Simulation summary

compound & space group & system & theory & result & measured \\
\hline
rock-salt SrO & Fm-3m & - & PET-OMAD-S (machine-learned potential) & polycrystalline shear modulus in the Voigt-Reuss-Hill approximation 55.85 GPa; modulus of elasticity (Hill average) 138.4 GPa; stiffness matrix element C11 173.5 GPa; stiffness matrix element C12 45.69 GPa; stiffness matrix element C44 51.05 GPa; ν (Hill average) 0.239 & shear modulus 58.1 GPa (298 K), Young's modulus 143 GPa (cubic, polycrystal, 293 K, isotropic average from single-crystal data), C11 173 GPa (NaCl type, single crystal, 298 K), C12 46 GPa (298 K), C44 56 GPa (NaCl type, single crystal, 298 K), Poisson's ratio 0.235 (isotropic average of measured elastic constants) \\
CuAl2-type Cr2B & - & - & PET-OMAD-S (machine-learned potential) & polycrystalline shear modulus in the Voigt-Reuss-Hill approximation 171.1 GPa; modulus of elasticity (Hill average) 422.8 GPa; stiffness matrix element C11 477.2 GPa; stiffness matrix element C12 140.4 GPa; stiffness matrix element C13 183.0 GPa; stiffness matrix element C33 432.6 GPa & - \\
TaNbMoC2 & R3m, No. 160 & - & PET-OMat-S (machine-learned potential) & polycrystalline shear modulus in the Voigt-Reuss-Hill approximation 123.7 GPa; modulus of elasticity (Hill average) 321.1 GPa; stiffness matrix element C11 459.3 GPa; stiffness matrix element C12 145.5 GPa; stiffness matrix element C13 188.0 GPa; stiffness matrix element C33 426.5 GPa & - \\
defect chalcopyrite HgGa2Te4 & I-4, No. 82 & - & PET-OMAD-S (machine-learned potential) & polycrystalline shear modulus in the Voigt-Reuss-Hill approximation 17.19 GPa; modulus of elasticity (Hill average) 43.08 GPa; stiffness matrix element C11 41.36 GPa; stiffness matrix element C12 18.40 GPa; stiffness matrix element C13 24.21 GPa; stiffness matrix element C33 48.35 GPa & - \\
YTe & P-6m2 & - & PET-OMAD-S (machine-learned potential) & polycrystalline shear modulus in the Voigt-Reuss-Hill approximation 41.68 GPa; modulus of elasticity (Hill average) 102.7 GPa; stiffness matrix element C11 99.40 GPa; stiffness matrix element C12 29.60 GPa; stiffness matrix element C13 48.51 GPa; stiffness matrix element C33 140.7 GPa & - \\
PtCu2Al & P-3m1, No. 164 & - & PET-MAD-S 1.6 (machine-learned potential) & polycrystalline shear modulus in the Voigt-Reuss-Hill approximation 66.24 GPa; modulus of elasticity (Hill average) 173.2 GPa; stiffness matrix element C11 238.8 GPa; stiffness matrix element C12 111.1 GPa; stiffness matrix element C13 95.01 GPa; stiffness matrix element C33 272.9 GPa & - \\
CsCaH3 & Pm-3m, No. 221 & - & PET-OMAD-S (machine-learned potential) & polycrystalline shear modulus in the Voigt-Reuss-Hill approximation 22.11 GPa; modulus of elasticity (Hill average) 50.60 GPa; stiffness matrix element C11 54.03 GPa; stiffness matrix element C12 8.57 GPa; stiffness matrix element C44 21.70 GPa; ν (Hill average) 0.144 & - \\
TiAgRu2 & I-4m2, No. 119 & - & PET-OMat-S (machine-learned potential) & polycrystalline shear modulus in the Voigt-Reuss-Hill approximation 62.29 GPa; modulus of elasticity (Hill average) 169.0 GPa; stiffness matrix element C11 231.0 GPa; stiffness matrix element C12 196.7 GPa; stiffness matrix element C13 160.0 GPa; stiffness matrix element C33 272.1 GPa & - \\
K2NiF4-type Ba2SnO4 & - & - & GGA-PBEsol & polycrystalline shear modulus in the Voigt-Reuss-Hill approximation 54.57 GPa; modulus of elasticity (Hill average) 140.5 GPa; stiffness matrix element C11 195.0 GPa; stiffness matrix element C12 53.18 GPa; stiffness matrix element C13 72.54 GPa & - \\
Pd2Si & Fm-3m, No. 225 & - & PET-OMAD-S (machine-learned potential) & polycrystalline shear modulus in the Voigt-Reuss-Hill approximation 34.82 GPa; modulus of elasticity (Hill average) 97.93 GPa; ν (Hill average) 0.406; polycrystalline P-wave velocity 4.983 km s⁻¹; transverse acoustic velocity v_T in polycrystalline form 1.982 km s⁻¹; Θ_D (elastic) 270.8 K & Pd2Si (P-62m): Debye temperature 337 K (calorimetric, low-temperature specific heat) \\
CuAlTe2 & I-42d, No. 122 & - & PET-OMAD-S (machine-learned potential) & polycrystalline shear modulus in the Voigt-Reuss-Hill approximation 21.28 GPa; modulus of elasticity (Hill average) 56.70 GPa; stiffness matrix element C11 73.34 GPa; stiffness matrix element C12 47.13 GPa; stiffness matrix element C13 47.94 GPa; stiffness matrix element C33 73.76 GPa & - \\
zinc-blende ZnO & - & biaxially strained by -3% in the (111) plane & GGA-PBEsol & polycrystalline shear modulus in the Voigt-Reuss-Hill approximation 34.98 GPa; modulus of elasticity (Hill average) 98.05 GPa; strain energy 17.38 meV atom⁻¹; average in-plane stress (σ_xx + σ_yy)/2 (tensile > 0) -7.141 GPa; ν (Hill average) 0.401 & unstrained ZnO (P63mc): shear modulus 45.6 GPa (polycrystal, 298 K), Young's modulus 120 GPa (303 K), Poisson's ratio 0.345 (isotropic average of measured elastic constants) \\
zircon-type LuVO4 & - & - & PET-OMAD-S (machine-learned potential) & polycrystalline shear modulus in the Voigt-Reuss-Hill approximation 48.74 GPa; modulus of elasticity (Hill average) 127.6 GPa; stiffness matrix element C11 195.1 GPa; stiffness matrix element C12 61.25 GPa; stiffness matrix element C13 60.38 GPa; stiffness matrix element C33 256.6 GPa & - \\
TiSi2C3 & P3m1, No. 156 & - & PET-OMat-S (machine-learned potential) & polycrystalline shear modulus in the Voigt-Reuss-Hill approximation 84.55 GPa; modulus of elasticity (Hill average) 219.9 GPa; stiffness matrix element C11 364.1 GPa; stiffness matrix element C12 101.7 GPa; stiffness matrix element C13 79.83 GPa; stiffness matrix element C33 400.7 GPa & - \\
delafossite CuGaO2 & R-3m & - & LDA & polycrystalline shear modulus in the Voigt-Reuss-Hill approximation 64.96 GPa; modulus of elasticity (Hill average) 175.4 GPa; stiffness matrix element C11 276.4 GPa; stiffness matrix element C12 102.7 GPa; stiffness matrix element C13 136.0 GPa & - \\
Zr2TaNbN4 & P-6m2 & - & MACE-MPA-0 (machine-learned potential) & polycrystalline shear modulus in the Voigt-Reuss-Hill approximation 154.2 GPa; modulus of elasticity (Hill average) 395.1 GPa; stiffness matrix element C11 519.2 GPa; stiffness matrix element C12 185.1 GPa; stiffness matrix element C13 191.0 GPa; stiffness matrix element C33 537.7 GPa & - \\
rock-salt RbCl & Fm-3m & at 0.5 GPa & GGA-PBEsol & polycrystalline shear modulus in the Voigt-Reuss-Hill approximation 8.77 GPa; modulus of elasticity (Hill average) 22.82 GPa; stiffness matrix element C11 45.26 GPa; stiffness matrix element C12 6.01 GPa; stiffness matrix element C44 4.76 GPa & RbCl (Fm-3m) at ambient pressure: shear modulus 7.4 GPa (polycrystal, 298 K), Young's modulus 19 GPa (polycrystal, 298 K), C44 4.68 GPa; RbCl (cubic, Fm-3m) at ambient pressure: C12 6.12 GPa (single crystal, 300 K); RbCl (rock salt, Fm-3m) at ambient pressure: C11 36.45 GPa (single crystal) \\
AgRu3 & I4/mmm, No. 139 & - & PET-OMat-S (machine-learned potential) & polycrystalline shear modulus in the Voigt-Reuss-Hill approximation 99.89 GPa; modulus of elasticity (Hill average) 263.2 GPa; stiffness matrix element C11 330.9 GPa; stiffness matrix element C12 209.2 GPa; stiffness matrix element C13 185.0 GPa; stiffness matrix element C33 340.9 GPa & - \\
Ga2NP & P3m1, No. 156 & - & PET-OMAD-S (machine-learned potential) & polycrystalline shear modulus in the Voigt-Reuss-Hill approximation 56.46 GPa; modulus of elasticity (Hill average) 144.3 GPa; stiffness matrix element C11 176.8 GPa; stiffness matrix element C12 68.06 GPa; stiffness matrix element C13 62.09 GPa; stiffness matrix element C33 246.4 GPa & - \\
sphalerite (ZnS) & - & +0.75% [111] uniaxial strain & GGA-PBEsol & polycrystalline shear modulus in the Voigt-Reuss-Hill approximation 34.56 GPa; modulus of elasticity (Hill average) 90.39 GPa; strain energy 0.219 meV atom⁻¹; ν (Hill average) 0.308; polycrystalline P-wave velocity 5.440 km s⁻¹ & ZnS (F-43m): Young's modulus 74 GPa (polycrystal, CVD, treated at high temperature and pressure); unstrained ZnS (cubic, F-43m): shear modulus 31.5 GPa; unstrained ZnS (sphalerite, F-43m): Poisson's ratio 0.31, longitudinal speed of sound 5.31 km/s (mean value for mineral) \\
HfSiSe & P4/nmm, No. 129 & - & GGA-PBEsol & polycrystalline shear modulus in the Voigt-Reuss-Hill approximation 86.21 GPa; modulus of elasticity (Hill average) 210.7 GPa; stiffness matrix element C11 240.5 GPa; stiffness matrix element C12 78.72 GPa; stiffness matrix element C13 87.76 GPa; stiffness matrix element C33 163.2 GPa & - \\
ScInN2 & P3m1, No. 156 & - & GGA-PBEsol & polycrystalline shear modulus in the Voigt-Reuss-Hill approximation 47.11 GPa; modulus of elasticity (Hill average) 127.0 GPa; stiffness matrix element C11 225.8 GPa; stiffness matrix element C12 125.1 GPa; stiffness matrix element C13 107.1 GPa & - \\
B1 PbTe & - & - & GGA-PBEsol & polycrystalline shear modulus in the Voigt-Reuss-Hill approximation 27.12 GPa; modulus of elasticity (Hill average) 67.76 GPa; stiffness matrix element C11 125.6 GPa; stiffness matrix element C12 4.71 GPa; stiffness matrix element C44 14.79 GPa; ω_max(Γ) of the simulation cell 81.36 1/cm & shear modulus 21.1 GPa (300 K, ultrasonic pulse-echo), Young's modulus 58 GPa, C11 105.3 GPa (rock salt, 300 K), C12 7.64 GPa (single crystal, 303.2 K), C44 13 GPa (rock salt, 300 K) \\
L10 CuPd & P4/mmm, No. 123 & - & PET-OMAD-S (machine-learned potential) & polycrystalline shear modulus in the Voigt-Reuss-Hill approximation 47.60 GPa; modulus of elasticity (Hill average) 130.5 GPa; ω_max(Γ) of the simulation cell 239.1 1/cm; ν (Hill average) 0.370 & - \\